tetragonal BaO$_{2}$ (I4/mmm, no. 139), substitutional calcium on the barium site, substituted fraction x = 1/8 by r²SCAN+D3(BJ) -> computed widest band gap in the vicinity of the Fermi level 3.140 eV, computed HOMO-LUMO gap 3.140 eV
ScGe$_{2}$SbTe$_{5}$ (P3m1, no. 156), neutral tellurium vacancy (next to 6 Ge), supercell of 36 atoms by r²SCAN (remark: doubtful) -> computed widest band gap in the vicinity of the Fermi level 0.378 eV
wurtzite CdTe (P6$_{3}$mc, no. 186), neutral copper interstitial defect, supercell of 36 atoms by PBEsol -> computed widest band gap in the vicinity of the Fermi level 0.538 eV, computed HOMO-LUMO gap 0.000 eV [experiment: CdTe (P63mc): band gap 1.47 eV (film, UV-Vis absorption)]
Zn$_{3}$SeTe$_{2}$ (I-4m2, no. 119) by HSE06@PBE -> computed widest band gap in the vicinity of the Fermi level 1.975 eV, computed HOMO-LUMO gap 1.975 eV
BiBr$_{3}$ (P-31m, no. 162), substitutional tellurium on the bromine site, 16.7% Te substitution by LDA -> computed widest band gap in the vicinity of the Fermi level 1.240 eV, computed HOMO-LUMO gap 0.239 eV
cubic antiperovskite Na$_{3}$OCl, substitutional bromine on the chlorine site, substituted fraction x = 1/8 by HSE06 -> computed widest band gap in the vicinity of the Fermi level 3.589 eV, computed HOMO-LUMO gap 3.589 eV
SnGe$_{3}$TeSe$_{3}$ (Pm, no. 6), neutral selenium vacancy (next to 3 Ge), supercell of 32 atoms by HSE06@PBE -> computed widest band gap in the vicinity of the Fermi level 0.763 eV, computed HOMO-LUMO gap 0.763 eV
rock-salt AgCl (Fm-3m, no. 225), substitutional cesium on the silver site, substituted fraction x = 1/16 by HSE06@PBE -> computed widest band gap in the vicinity of the Fermi level 2.316 eV, computed HOMO-LUMO gap 2.316 eV [experiment: undoped AgCl (Fm-3m): band gap 3.0 eV]